Computed values

Ruddlesden-Popper Sr3Mo2O7 [I4/mmm], +2% biaxial strain in the (001) plane by PBE -> atomic volume 14.1 Å³ per atom
orthorhombic GaInPSb [Pmm2], +1% biaxial strain in the (001) plane by LDA -> atomic volume 26.5 Å³ per atom
hcp Ir [P63/mmc] by MACE-MPA-0 (machine-learned potential) -> softest optical mode frequency at q = 0 (negative if unstable) 99.84 cm-1
trigonal ordered Cd0.5Hg0.5Te [P3m1], -1% uniaxial strain along [11-20] by Stillinger-Weber (force field) -> atomic volume 33.7 Å³ per atom
TiTaNiAl9 [Fmm2] by PBEsol -> atomic volume 15.2 Å³ per atom
tetragonal ordered Cd0.6Hg0.4S [I-4m2] by LDA -> atomic volume 24.4 Å³ per atom
CaIn2Si2 [P4mm], +2% biaxial strain in the (001) plane, other dimensions held by PET-MAD-S 1.6 (machine-learned potential) -> total energy per atom referenced to zero strain 6.649 meV atom⁻¹, mean in-plane stress (negative in compression) 1.801 GPa
rhombohedral CuAl [R-3m] by WC -> atomic volume 13.4 Å³ per atom; vs experimental value: CuAl (C2/m): volume 14.03 Å³/atom (diffraction)
MnP-type FeP [Pnma] by r²SCAN -> atomic volume 11.3 Å³ per atom; vs experimental value: volume 11.80 Å³/atom (diffraction)
cubic V2NaO4 [Fd-3m] by LDA -> maximum local spin moment 1.073 μB
hexagonal Al2CuNi [P-6m2], on the lattice of AgCuAl2 by PBEsol (remark: doubtful) -> average Fermi velocity 5.623 10⁵ m/s
TaReS3Te [P3m1] by SCAN -> density of states within about 0.2 eV of the Fermi energy 0.895 states/eV per atom
C, sheet by SCC-DFTB+LJ (tight binding) (remark: without LO-TO splitting) -> highest Γ-point phonon frequency 1778 cm-1
orthorhombic La2Sr3K2O7 [Immm], +2.4% uniaxial strain along [100] by PET-OMAD-S (machine-learned potential) -> atomic volume 18.2 Å³ per atom
ZrSSe, two-dimensional (2D) nanosheet by PBE -> valence band maximum below the vacuum level 5.96 eV
tetragonal ordered Sn0.5Ge0.5Se2 [I-4] by PBE -> atomic volume 31.9 Å³ per atom
thiogallate-type Al2CdS4, +1.2% biaxial strain in the (110) plane by r²SCAN (remark: doubtful) -> hole effective mass (harmonic mean over directions) 1.545 mₑ
α-Zr [P63/mmc] by PBEsol (remark: without LO-TO splitting) -> highest Γ-point phonon frequency 162 cm-1
arsenolamprite (As) by PBE+D3(BJ) -> density of states within about 0.4 eV of the Fermi energy 0.118 states/eV per atom
rhombohedral InScO3 [R3c] by PBEsol -> C33 228.5 GPa, C44 71.12 GPa, isotropic Poisson ratio (VRH) 0.323, polycrystalline longitudinal sound velocity 6.895 km s⁻¹, speed of sound (shear waves, polycrystal) 3.526 km s⁻¹, Debye temperature (elastic) 510.9 K
cubic ZrCaO3 [Pm-3m], at 4.5 GPa by PET-OMat-S (machine-learned potential) -> atomic volume 13.8 Å³ per atom; vs experimental value: ZrCaO3 (Pm-3m) at ambient pressure: volume 12.99 Å³/atom (diffraction)
Hf6AlSiC4 [P-6m2] by AM05 -> density of states within about 0.4 eV of the Fermi energy 0.259 states/eV per atom
tetragonal ordered Sc0.5Al0.5N [P4/mmm] by PBEsol (remark: without LO-TO splitting) -> highest Γ-point phonon frequency 630 cm-1
rhombohedral AlScLa2O6 [R-3], -1% biaxial strain in the (0001) plane by PET-OMat-S (machine-learned potential) -> atomic volume 12.2 Å³ per atom